Simulation summary

formula & space group & system & measured & theory & remark & result \\
\hline
CoSiTi & P6̄2m & point defect Cd_Co, on 1 of 9 sublattice sites & - & r2SCAN+rVV10 & doubtful: it includes the strain energy of another functional's geometry & substitution energy 2.14 eV \\
SrAu2Al2 & P4/nmm & (100) surface, 6.7 Å film & - & r²SCAN & doubtful & density of states within about 0.2 eV of the Fermi level 0.468 states/eV per atom \\
Au₆CaGe₂ & P4/mmm & point defect Caᵢ⁰, 36-atom supercell, referenced to the pure elements & - & HSE06 & doubtful: it includes the strain energy of another functional's geometry & formation energy 0.41 eV \\
SC16 gallium(III) arsenide & Pa3̄ & point defect Bi_As, on 1 of 16 sublattice sites & - & PBEsol & - & substitution energy 0.90 eV \\
CrB-type molybdenum monoboride & - & (100) surface plane, film thickness 4.7 Å & - & PBEsol & - & surface energy 4.08 J/m² \\
Ga₂MgN₈P₂Zn₃ & P1 & - & - & PET-OMAD-S+D3(BJ) (machine-learned potential) & - & transverse speed of sound in a polycrystal 4.230 km/s; elastic Debye temperature 641.3 K \\
wolframite-type magnesium molybdate & - & point defect P_O (next to 1 Mg and 2 Mo), doped with 12.5% phosphorus & MgMoO4 (C2/m): optical gap 4.97 eV (the energy at which the edge's Urbach tails converge, from 100 to 500 K, by optical absorption, on a single crystal) & rSCAN & - & calculated widest gap near the Fermi level 0.949 eV; calculated gap between filled and empty levels 0.172 eV \\
As₅GaIn₆N₂ & Cm & point defect Ti_In (site 2 of 6), on 1 of 18 sublattice sites & - & r²SCAN & - & lattice constant a 6.976 Å; lattice constant b 4.028 Å; lattice constant c 23.57 Å; mean distance from the doped site to its 4 nearest neighbours 2.447 Å; change in volume per atom -0.715 % \\
calcium orthostannate & Pbam & point defect H_O (5-fold site), on 1 of 32 sublattice sites & - & MS2 & doubtful: it includes the strain energy of another functional's geometry & substitution energy 5.43 eV \\
HgS₃Zn₂ & P2₁ & point defect Ag_Hg, on 1 of 4 sublattice sites & - & BEEF-vdW & doubtful: it includes the strain energy of another functional's geometry & substitution energy 0.50 eV \\
S₆SeZn₇ & Cm & point defect V_Zn⁰ (site 3 of 7), 28-atom supercell, referenced to the pure elements & - & r2SCAN+SOC & doubtful: it includes the strain energy of another functional's geometry & formation energy 4.47 eV \\
Ta3Nb4N7 & I4/mmm & Bi substituting for Nb (site 1 of 2), 25% Bi & - & PBEsol & - & density of states within about 0.4 eV of the Fermi level 0.401 states/eV per atom \\